First-principles data

crystal; symmetry; system; theory; remark; result; experiment
Pt₇Pd; Fm3̄m, no. 225; -; EAM (force field); -; cell volume per atom 15 Å3/atom; -
BaSrSb; P4/nmm, no. 129; -; PBEsol; without LO-TO splitting; highest-frequency Γ mode without LO–TO splitting 134 cm-1; -
Ti₆Nb₂VZn₃; Cmmm, no. 65; +1.2% biaxial strain in the (001) plane; HSE06; -; "average DOS within approximately ±0.4 eV of the Fermi level 0.975 states/eV per atom; energy difference ΔE with respect to the unstrained lattice 1.945 meV/atom; average in-plane normal stress (+ tensile, − compressive) 1.537 GPa"; -
CaMg₂As₂O₈; P3̄, no. 147; -; PBEsol; -; "C33 111.8 GPa; C44 19.43 GPa; Poisson's ratio (Voigt–Reuss–Hill average) 0.358; longitudinal acoustic velocity (polycrystalline average) 5.963 km/s; aggregate shear-wave velocity V_S 2.806 km/s; Debye temperature from elastic wave velocities 384.4 K"; -
tetragonal perovskite lead titanate; -; -3.6% uniaxial strain along [100], other dimensions held; PBEsol; -; "energy difference ΔE with respect to the unstrained lattice 13.82 meV/atom; uniaxial normal stress (compression negative) -9.926 GPa"; -
ordered PbSbO₂Br₀.₅Cl₀.₅; Amm2, no. 38; -; PBEsol; without LO-TO splitting; highest-frequency Γ mode without LO–TO splitting 549 cm-1; -
Li₂HgSnSeTe₃; Cm, no. 8; +2.4% uniaxial strain along [010]; HSE06; -; calculated energy band gap 1.1 eV; -
CoIn; Pm3̄m, no. 221; on the lattice of RhIn; WC; -; magnetization M 0.3 μB/atom; -
ordered K₁.₅Rb₀.₅GeAs₂; Cm, no. 8; +1% uniaxial strain along [100]; r²SCAN; -; "lattice parameter along the a axis 15.41 Å; lattice parameter b 6.576 Å; cell length c 7.110 Å; ρ 3.379 g/cc; average nearest-neighbour interatomic distance 2.863 Å; minimum distance from Rb to its nearest neighbors 3.496 Å"; -
chalcopyrite zinc germanium arsenide; -; +3.6% biaxial strain in the (001) plane; r²SCAN; -; "energy difference ΔE with respect to the unstrained lattice 18.87 meV/atom; average in-plane normal stress (+ tensile, − compressive) 3.546 GPa"; -
Sc2GeSb2Te7; P-3m1; -; r2SCAN+rVV10; -; formation energy per atom -0.6 eV/atom; -
kesterite CZTS; -; -; r²SCAN; -; cell volume per atom 20 Å3/atom; volume 20.02 Å³/atom (293 K, diffraction)
ScPd2Ga; P63/mmc; -; LDA; -; cell volume per atom 16 Å3/atom; ScPd2Ga (Fm-3m): volume 15.97 Å³/atom (diffraction)
LaCoSi₃; Fmm2, no. 42; -; PBEsol; -; average DOS within approximately ±0.4 eV of the Fermi level 0.363 states/eV per atom; -
ZnRh₂; Fd3̄m, no. 227; -; OFR2; -; cell volume per atom 15 Å3/atom; -
MnFe₂Co₃; P4/mmm, no. 123; -; LDA; -; magnetization M 2.3 μB/atom; -